## SrCa3Au2O4Cl2 in Pm, monoclinic
SevenNet-l3i5 (machine-learned potential) results
ΔEf: -2.13 eV/atom

## PdNiAuIn2 in P3m1, trigonal, Au_Ni⁰ defect (next to 1 Au, 7 In and 3 Ni), calculated in a cell of 30 atoms
r2SCAN+rVV10 results
DOS near EF (about ±0.4 eV): 0.412 states/eV per atom

## manganese dioxide (MnO2) in Pnnm, orthorhombic, V_O⁰ defect, calculated in a cell of 24 atoms
r2SCAN results
DOS near EF (about ±0.4 eV): 0.125 states/eV per atom
M_tot per cell: 0.014 μ_B
largest atomic spin magnetic moment: 3.352 μ_B

## GeBiTe3 in P-31m, trigonal
r2SCAN+D3(BJ)-ATM results
calculated band gap: 0.59 eV

## Zr3Se4Te2 in C2/m, monoclinic
PET-MAD-S 1.6 (machine-learned potential) results
remark: doubtful: it includes the strain energy of another functional's geometry
ΔEf: -1.41 eV/atom

## Sr2CdPAs(100) surface in Cmc21, orthorhombic, film thickness 8.7 Å
HSE06 results
calculated smallest direct gap: 0.965 eV

## Ba2Mg3AlGe4 in P-4m2, neutral Ba vacancy, 30-atom cell
r2SCAN results
DOS near EF (about ±0.4 eV): 0.190 states/eV per atom

## PdPbF6 in R-3m, (11-20) surface, 11.0 Å film
HSE12s results
calculated band gap: 3.59 eV

## Rb2PdH4 in I4/mmm, tetragonal
HISS results
mean atomic volume: 21.4 A^3/atom
measured: Rb2PdH4 (P42/mnm): volume 20.60 Å³/atom (diffraction)

## NaAcPb2S4 in I4/mmm, tetragonal
PET-OMat-S (machine-learned potential) results
ΔEf: -1.20 eV/atom

## Fe3Ni(0001) surface in R-3m, rhombohedral, film thickness 5.7 Å
HISS results
net magnetization: 2.50 Bohr magnetons per atom

## Hf4MoPd in P4/mmm, tetragonal
rev-vdW-DF2 results
DOS near EF (about ±0.2 eV): 1.256 states/eV per atom

## Mg4ScZn5 in P4/mmm, tetragonal
MS-PBEl results
remark: doubtful
DOS near EF (about ±0.2 eV): 0.386 states/eV per atom

## Ca5GaGe2 in I4/mcm, tetragonal
r2SCAN+SOC results
remark: doubtful: the average over energy may be far from the value at the Fermi level itself, and can even change the other way
DOS near EF (about ±0.4 eV): 0.596 states/eV per atom

## Sr2ZrSnO6 in C2/m, neutral Sr vacancy, 30-atom cell
r2SCAN+D3(BJ)-ATM results
M_tot per cell: 2 μ_B
largest atomic spin magnetic moment: 0.228 μ_B

## Sc3Pt7Si4 in P-1, Nb substituting for Sc (16-fold site), 1 in 6
r2SCAN+rVV10+SOC results
remark: doubtful: it includes the strain energy of another functional's geometry
substitutional energy: 2.10 eV

## NbIr in P4/mmm, tetragonal, Al_Nb defect, 12.5% Al-doped
TASK results
DOS near EF (about ±0.4 eV): 0.485 states/eV per atom

## Pd8AuIn2(010) surface in Immm, orthorhombic, film thickness 10.6 Å
PET-OMat-S (machine-learned potential) results
specific surface energy: 1.23 J m-2

## HfZr2Rh2NiAl3(010) surface in Amm2, orthorhombic, film thickness 18.2 Å
HSE06 results
DOS near EF (about ±0.2 eV): 0.441 states/eV per atom

## La8As5P in I-4
optB88-vdW results
DOS near EF (about ±0.4 eV): 0.821 states/eV per atom

## CoSbP in P21/c, monoclinic
PET-OMat-S+D3(BJ) (machine-learned potential) results
arithmetic mean of the Voigt and Reuss shear moduli: 82.08 GPa
Young's modulus (Voigt–Reuss–Hill average): 205.8 GPa
largest normal-mode wavenumber at the simulation cell's Brillouin-zone center: 439.4 cm^-1
Poisson's ratio from the Hill-averaged bulk and shear moduli: 0.254
polycrystalline longitudinal elastic wave velocity vl: 5.814 km/s
polycrystalline transverse sound velocity: 3.340 km/s

## CaYSeS(11-20) surface in R3m, rhombohedral, film thickness 4.0 Å
TM results
remark: doubtful: it includes the strain energy of another functional's geometry
specific surface energy: 1.04 J m-2

## YPtAg(010) surface in Cmcm, orthorhombic, film thickness 14.3 Å
rev-vdW-DF2 results
DOS near EF (about ±0.2 eV): 0.468 states/eV per atom

## GaAlPSb in Pm
HSE03 results
calculated maximum bandgap in the neighbourhood of the Fermi energy: 0.540 eV
calculated occupied-unoccupied gap: 0.540 eV